| compound | space group | functional | theoretical energy band gap [eV] | expt. |
|---|---|---|---|---|
| Sr₂CaMoO₆ | I4/m, no. 87 | HSE06@PBE | 4.18 | Sr2CaMoO6 (P21/c): optical gap = 2.7 eV (at room temperature, from the onset of optical absorption) |
| AlPt₂ | I4/mmm, no. 139 | DFT-PBE | 0.00 | - |